Computed values

Crystal	Space group	System	Method	Remark	Result	experiment
KScSe2	P-3m1	-	vdW-DF3-opt1	-	V/N 25 A^3/atom	-
ZrSnI5Cl	P1	-	HSE	-	ΔEf -1.0 eV per atom	-
Al5P4Sb	Imm2	-	GFN1-xTB (tight binding)	-	bulk modulus 71 GPa	-
PbZn4Te2Se3	Cm	on the lattice of PbCd4Te2Se3	GGA-PBEsol	-	ε(0) 16	-
YRh2PtB	P4/mmm	-	GGA-PBEsol	-	ΔEf -0.8 eV per atom	-
Pt4MoCr	P4/mmm	-	HSE	-	V/N 14 A^3/atom	-
Te	Pm-3m	at 3 GPa	HSE	-	V/N 30 A^3/atom	Te (P3121) at ambient pressure: volume = 33.99 Å³/atom (diffraction)
NiAuSn4	P4/mmm	-	LDA	-	average DOS within approximately ±0.2 eV of the Fermi level 0.394 states/eV per atom	-
Ta2MoSi2	P4/mbm	-	mBEEF	-	average DOS within approximately ±0.2 eV of the Fermi level 0.520 states/eV per atom	-
Hf4N3O	Cmmm	-	r²SCAN	-	ρ 13.74 g/cm³; ⟨dNN⟩ 2.227 Å; lattice parameter along the a axis 6.398 Å; lattice parameter b 9.070 Å; cell parameter along the c axis 3.215 Å; average distance from the Hf site to its 6 nearest neighbors 2.269 Å	-
ZnHg2Mg2S5	I-4m2	-	GGA-PBEsol	-	hole effective mass mh* harmonically averaged over directions 0.371 m_0	-
Heusler FeCo2Ge	Fm-3m	+1.2% uniaxial strain along [110]	SevenNet-0 (machine-learned potential)	-	strain energy per atom -1.995 meV/atom; uniaxial stress σ (positive in tension) -0.520 GPa	-
TaRu3	P63/mmc	-	LDA	-	ΔEf -0.2 eV per atom	-
AlCu2	I4/mmm	on the lattice of Au2Al	r²SCAN	-	⟨dNN⟩ 2.773 Å; average distance from the Cu site to its 14 nearest neighbors 2.961 Å	-
In2RbClBr2	I4/mmm	-	r²SCAN	-	ΔEf -1.3 eV per atom	-
CdHfSc4	P4/mmm	-	PET-OMat-S (machine-learned potential)	without LO-TO splitting	ω_max(Γ) 194 1/cm	-
TiSnSe2Te2	P3m1	-	OFR2	-	average DOS within approximately ±0.2 eV of the Fermi level 0.302 states/eV per atom	-
Ru3CoMo4W2	Amm2	-	SevenNet-l3i5 (machine-learned potential)	-	bulk modulus 283 GPa	-
A15 Nb	-	-	PBEsol+DMFT	-	maximum PM-phase persistent d-shell moment 0.189 μ_B; largest unscreened (instantaneous) d-shell local moment 1.763 μ_B; quasi-particle mass in units of the bare band mass 1.135	-
Ga3NAs2	Imm2	-	GGA-PBEsol	-	lattice parameter along the a axis 3.727 Å; lattice parameter b 11.25 Å; cell parameter along the c axis 5.214 Å; ρ 5.667 g/cm³; ⟨dNN⟩ 2.130 Å; average distance between As and its 4 nearest neighbours 2.425 Å	-
stannite ZnCu2GeSe4	I-42m	-1% biaxial strain in the (001) plane	MACE-MPA-0 (machine-learned potential)	-	lowest zone-center optical phonon frequency (negative if imaginary) 61.50 1/cm	-
V3WTi4C4	R3m	-	PET-OMAD-S (machine-learned potential)	-	V/N 12 A^3/atom	-
SnGe2Se6	C2/m	-	rVV10	-	ρ 5.494 g/cm³; ⟨dNN⟩ 2.653 Å; lattice parameter along the a axis 12.11 Å; lattice parameter b 3.809 Å; cell parameter along the c axis 10.51 Å; angle β between the conventional lattice vectors a and c 113.1 °	-
MoSi2-type AlAu2	-	+1.6% uniaxial strain along [110]	r²SCAN	-	lowest zone-center optical phonon frequency (negative if imaginary) 81.02 1/cm	-